Calculated properties

compound  space group  system  experimental value  functional  remark  result
hexagonal scandium(III) chloride  P6_3/m  -  -  PBEsol  -  Voigt–Reuss–Hill shear modulus 7.54 GPa; aggregate Young's modulus Y (VRH) 18.40 GPa; stiffness matrix element C11 6.64 GPa; stiffness matrix element C12 1.68 GPa; stiffness matrix element C13 6.21 GPa
monoclinic CsY5S8  C2/m  -  -  MACE-MPA-0 (machine-learned potential)  -  Voigt–Reuss–Hill shear modulus 20.51 GPa; aggregate Young's modulus Y (VRH) 51.37 GPa; Poisson's ratio (Voigt–Reuss–Hill average) 0.253; v_L (polycrystal) 4.180 km/s; transverse wave speed c_T in a polycrystalline solid 2.405 km/s; Debye temperature from elastic constants 262.2 K
monoclinic SnPb5SeTe5  Cm  -  -  PET-OMAD-S (machine-learned potential)  -  Voigt–Reuss–Hill shear modulus 20.33 GPa; aggregate Young's modulus Y (VRH) 52.44 GPa; Poisson's ratio (Voigt–Reuss–Hill average) 0.290; v_L (polycrystal) 2.921 km/s; transverse wave speed c_T in a polycrystalline solid 1.589 km/s; Debye temperature from elastic constants 165.9 K
Fe2CuAlC  P4/mmm  -  -  r2SCAN  doubtful  Voigt–Reuss–Hill shear modulus 80.25 GPa; aggregate Young's modulus Y (VRH) 209.3 GPa; stiffness matrix element C11 351.2 GPa; stiffness matrix element C12 104.8 GPa; stiffness matrix element C13 89.47 GPa; stiffness matrix element C33 334.3 GPa
tetragonal Ti2RuNi2Pt5  P4/mmm  -  -  PET-OMat-S (machine-learned potential)  -  Voigt–Reuss–Hill shear modulus 88.22 GPa; aggregate Young's modulus Y (VRH) 232.0 GPa; stiffness matrix element C11 327.1 GPa; stiffness matrix element C12 138.9 GPa; stiffness matrix element C13 158.9 GPa; stiffness matrix element C33 309.8 GPa
Rb2K2ZnBi2  R-3m  -  -  r2SCAN  -  Voigt–Reuss–Hill shear modulus 5.60 GPa; aggregate Young's modulus Y (VRH) 14.51 GPa; stiffness matrix element C11 21.69 GPa; stiffness matrix element C12 7.44 GPa; stiffness matrix element C13 4.52 GPa
rhombohedral CoPdO3  R3c  -  -  PET-OMAD-S (machine-learned potential)  -  Voigt–Reuss–Hill shear modulus 70.96 GPa; aggregate Young's modulus Y (VRH) 193.2 GPa; stiffness matrix element C11 339.8 GPa; stiffness matrix element C12 201.0 GPa; stiffness matrix element C13 180.0 GPa; stiffness matrix element C33 296.7 GPa
monoclinic Ca3PtCu  P2_1/m  -  -  PET-OMAD-S (machine-learned potential)  -  Voigt–Reuss–Hill shear modulus 18.80 GPa; aggregate Young's modulus Y (VRH) 48.86 GPa; Poisson's ratio (Voigt–Reuss–Hill average) 0.300; v_L (polycrystal) 3.575 km/s; transverse wave speed c_T in a polycrystalline solid 1.911 km/s; Debye temperature from elastic constants 219.0 K
zinc blende mercuric selenide  -  -  shear modulus 14.8 GPa (isotropic average of measured elastic constants), C11 62.2 GPa (zinc blende, 292 K, ultrasound), C12 44 GPa (cubic), C44 23 GPa (single crystal), Poisson's ratio 0.361 (isotropic average of measured elastic constants)  Stillinger-Weber (force field)  -  Voigt–Reuss–Hill shear modulus 18.81 GPa; aggregate Young's modulus Y (VRH) 50.32 GPa; stiffness matrix element C11 70.47 GPa; stiffness matrix element C12 42.16 GPa; stiffness matrix element C44 22.76 GPa; Poisson's ratio (Voigt–Reuss–Hill average) 0.338
monoclinic Sr2CrNbO6  C2/m  spins ferromagnetic  -  PBEsol  -  Voigt–Reuss–Hill shear modulus 59.37 GPa; aggregate Young's modulus Y (VRH) 160.5 GPa; maximum local spin moment 2.604 μB; Poisson's ratio (Voigt–Reuss–Hill average) 0.351; v_L (polycrystal) 6.714 km/s; transverse wave speed c_T in a polycrystalline solid 3.215 km/s
orthorhombic indium tantalate  Cmcm  -  -  r2SCAN  -  Voigt–Reuss–Hill shear modulus 37.62 GPa; aggregate Young's modulus Y (VRH) 96.90 GPa; Poisson's ratio (Voigt–Reuss–Hill average) 0.288; v_L (polycrystal) 4.331 km/s; transverse wave speed c_T in a polycrystalline solid 2.364 km/s
trigonal Be4CdTe5  P3m1  -  -  PET-MAD-S 1.6 (machine-learned potential)  -  Voigt–Reuss–Hill shear modulus 29.56 GPa; aggregate Young's modulus Y (VRH) 73.98 GPa; stiffness matrix element C11 87.06 GPa; stiffness matrix element C12 29.39 GPa; stiffness matrix element C13 24.16 GPa; stiffness matrix element C33 120.0 GPa